Calculated properties

r²SCAN+D3(BJ) predicts that trigonal Sn3Se4Te2 (P3m1) (at 1 GPa) has a lattice parameter a of 3.903 angstrom, a cell parameter along the c axis of 18.71 angstrom, a density of 6.238 g/cm^3, a nearest-neighbor distance averaged over all atoms of 2.770 angstrom, a shortest Sn–X distance (X in the first shell) of 2.729 angstrom and a maximum first-shell Sn–neighbour separation r_max of 2.892 angstrom.
r²SCAN+rVV10 predicts that hexagonal manganese ditelluride (P6_3/mmc) (remark: not the ground state) has a density of 6.447 g/cm^3, a nearest-neighbor distance averaged over all atoms of 2.745 angstrom, a lattice parameter a of 3.846 angstrom and a ⟨dNN⟩ (Mn site, 6-fold coordination) of 2.745 angstrom. As measured, MnTe2 (Pa-3) has a density of 6.15 g/cm³ (from lattice constant).
PET-OMAD-S+D3(BJ) (machine-learned potential) gives tetragonal HgLiNaSiSe4 (I-4) a cell volume per atom of 24.6 Å3/atom.
r2SCAN meta-GGA gives rhombohedral Zn2Cd2SeTe3 (R3m) (remark: without LO-TO splitting) a top zone-centre optical mode of 195 cm⁻¹.
HSE03 gives monoclinic iron chromium sulfide (C2/m) (at 12 GPa) a cell volume per atom of 12.3 Å3/atom. In experiments on FeCr2S4 (Fd-3m) at ambient pressure, the volume is 17.83 Å³/atom (diffraction).
GGA-PBEsol predicts that rhombohedral GaSc4N5 (R-3m) has a bulk modulus of 215 GPa.
HSEsol gives monoclinic ZnMgO2 (C2/m) a calculated band-gap energy of 3.93 eV. Experimentally, Mg0.5Zn0.5O (alloy) has a band gap of 4.5 eV (film, metastable solid solution).
GGA-PBEsol predicts that monoclinic Mg2AsP3 (C2) has an electron effective mass m* of 0.17 m0.
DFT-LDA gives tetragonal SnPbIn2Rb2 (P4mm) (+5.4% shear strain between [001] and [110]) an E_strain of 2.274 meV/atom and a tangential stress of 0.416 GPa.
HSE12s predicts that InGaAsBi (P3m1) (on the lattice of InGaPBi) has a calculated band-gap energy of 0.00 eV.
HSE06 hybrid DFT predicts that ε1-copper germanide (Pmmn) (+3% biaxial strain in the (010) plane) has a wavenumber of the lowest-lying optical phonon at the Brillouin zone centre (negative if imaginary) of 86.31 cm⁻¹.
DFT-LDA predicts that orthorhombic IrRuGe2 (Pmc2_1) has a cell volume per atom of 14.4 Å3/atom.